Experiment gives Si0.75Ge0.25 (alloy, amorphous) a thermal conductivity of 0.76 W/(m K) (298 K, sputtered film, out-of-plane). At the PET-OMAD-S (machine-learned potential) level, GeSi$_3$ (#31) shows an isotropic average of the lattice thermal conductivity tensor at 300 K of 47.73 W/mK and an average κ$_L$ at 300 K (isotopically pure) of 51.86 W/mK. According to r2SCAN, PbSnSSe (#166) (-3% (0001) biaxial strain, out-of-plane dimension fixed) (remark: without LO-TO splitting) has a maximum zone-center phonon frequency (no LO-TO splitting) of 242 cm-1. At the vdW-DF-cx level, In2At3 (I41/amd) (remark: doubtful: the k-mesh, or the interpolation on it, may be too coarse) shows a DOS within ~0.2 eV of E$_F$ of 0.174 states/eV per atom. According to HSE06+D3(BJ), Bi3AsS2Se4 (Cm) has a conduction-band effective mass of 0.22 mₑ. At the SCAN+rVV10 level, chromium monoboride (#63) shows a DOS within ~0.2 eV of E$_F$ of 0.592 states/eV per atom and a mean carrier speed at the Fermi energy of 3.650 10⁵ m/s. According to MACE-MPA-0+D3(BJ) (machine-learned potential), CdSbSe3 (R-3) (remark: without LO-TO splitting) has a maximum zone-center phonon frequency (no LO-TO splitting) of 237 cm-1. According to BEEF-vdW, SrLiSF (#129) has a c$_{13}$ of 29.98 GPa, a c$_{33}$ of 73.02 GPa, a c$_{44}$ of 29.48 GPa, a ν$_{VRH}$ of 0.242, a longitudinal sound speed in the polycrystalline material of 5.139 km/s and a transverse sound velocity v$_t$ of the polycrystalline aggregate of 2.998 km/s. At the PBEsol level, La$_2$PdNiSb$_2$ (#187) shows a DOS within ~0.2 eV of E$_F$ of 0.548 states/eV per atom, an arithmetic mean of the Voigt and Reuss shear moduli of 33.65 GPa, a Young's modulus E in the Hill approximation of 89.64 GPa, a c$_{11}$ of 156.2 GPa, a c$_{12}$ of 100.3 GPa and a c$_{13}$ of 59.40 GPa. At the DD-r2SCANH level, Li$_2$SnGeS$_4$ (#121) shows a theoretical lowest direct bandgap of 2.688 eV. At the SCAN level, 2H-niobium diselenide shows a DOS within ~0.2 eV of E$_F$ of 0.922 states/eV per atom. According to r2SCAN, In2PdAgAu2 (P-4m2) has a DOS within ~0.2 eV of E$_F$ of 0.375 states/eV per atom. According to r2SCAN, CuAsS (#164) (ε$_{biax}$ = -0.8% in the (10$\bar{1}$0) plane) (remark: without LO-TO splitting) has a maximum zone-center phonon frequency (no LO-TO splitting) of 371 cm-1. As measured, K2SrTa2O7 (I4/mmm) has an optical gap of 3.8 eV (roughly, at an unstated temperature, by diffuse reflectance, on a powder). According to PBEsol, K$_2$SrTa$_2$O$_7$ (#139) (pressure: 3 GPa) has a theoretical electronic band gap of 2.10 eV. At the PBEsol level, Sc4Al3GaO12 (P-1) shows a static dielectric constant of 20.3. According to LDA, CsKPdGe2 (P-6m2) ((10-10) in-plane biaxial strain of +2%) has a lowest optical phonon frequency at Γ (imaginary shown as negative) of 24.00 cm-1. At the SevenNet-l3i5 (machine-learned potential) level, V3GaO8 (Cm) (-2.4% uniaxial strain along [010]) (remark: without LO-TO splitting) shows a maximum zone-center phonon frequency (no LO-TO splitting) of 870 cm-1. According to HSEsol+SOC, TiReSn$_2$S$_8$ (#12) has a DOS within ~0.4 eV of E$_F$ of 0.286 states/eV per atom. At the DD-RSH-CAM+SOC level, Sn$_3$S$_2$BrCl (#8) shows a theoretical lowest direct bandgap of 1.148 eV. At the r2SCAN level, FrCsTiCl6 (F-43m) shows a Γ-point frequency of the computational cell's topmost phonon branch of 322.8 cm-1 and a mixing energy relative to Fr$_2$TiCl$_6$ and Cs$_2$TiCl$_6$ in the Fm$\bar{3}$m structure of 0.744 meV/atom. At the N12-SX level, MgRuAs (#189) shows a theoretical electronic band gap of 0.00 eV. At the r2SCAN level, K3NaN4Br2 (Cm) (on the lattice of K3NaN4Cl2) shows a DOS within ~0.2 eV of E$_F$ of 0.490 states/eV per atom. Measurements on AgCl (Fm-3m) find a bulk modulus of 44 GPa. At the PET-OMAD-S (machine-learned potential) level, B1 silver chloride shows a B$_0$ of 53 GPa. According to r2SCAN, Mg$_3$Zn$_3$S$_2$Te$_3$Se (#8) (uniaxial strain ε = +2% along [010]) has a static dielectric constant of 8.8. According to SG4, HfCu$_2$ (#191) (+2.25% (0001) biaxial strain, out-of-plane dimension fixed) (remark: without LO-TO splitting) has a maximum zone-center phonon frequency (no LO-TO splitting) of 218 cm-1. According to r2SCAN, MgCdZnSe$_3$ (#160) has a formation enthalpy of -1.01 eV atom⁻¹. According to PET-OMat-S (machine-learned potential), LaTaO4 (I41/a) (+3.6% biaxial strain in the (001) plane) has a total energy per atom referenced to zero strain of 24.07 meV/atom and an avg. in-plane stress (+ = tension) of 6.814 GPa. At the HSE06 level, Y3GaAlN5 (R3m) (on the lattice of In3GaAlN5) shows a theoretical lowest direct bandgap of 3.130 eV. According to PBEsol+DMFT, AuCoSe$_2$ (#194) has a highest long-lived on-site d-electron moment in the paramagnetic (PM) phase of 0.066 μB, a highest instantaneous on-site magnetic moment of the d electrons of 1.299 μB and an effective mass enhancement of 1.168. According to r2SCAN+D3(BJ), VTeSe (#10) has an average volume per atom of 23.2 Å³/atom. According to r2SCAN, CaAu2Sn2 (P21/m) (on the lattice of BaAu2Sn2) has a mean distance to the closest neighbouring atom of 2.860 angstrom and a mean distance between the calcium site and the 18 closest atoms of 3.762 angstrom. At the PET-OMat-S (machine-learned potential) level, SrAl$_2$C$_2$ (#164) (+1% (0001) biaxial strain, out-of-plane dimension fixed) shows a total energy per atom referenced to zero strain of 2.528 meV/atom and an avg. in-plane stress (+ = tension) of 2.712 GPa. According to HSE06, Al$_2$In$_2$N$_2$PAs (#25) has a theoretical electronic band gap of 0.00 eV.